First-principles data

At the GLLB-SC level, ordered In0.5Al0.5P [P-4m2] (under biaxial strain of +1.6% in the (100) plane) shows a hole mass (harmonic mean over directions) of 0.300 m_e.

At the r²SCAN level, TiRhAl2 [P4/mmm] shows a phonon-limited resistivity at 300 K of 23.0 μΩ cm.

At the GGA-PBE level, fluorite-type LuH2 [Fm-3m] shows a volume of 10.5 Å³/atom. As measured, LuH2 (Fm-3m) has a volume of 10.62 Å³/atom (diffraction).

According to LDA, TaWN [P4/nmm] has an energy of formation of -1.01 eV/atom.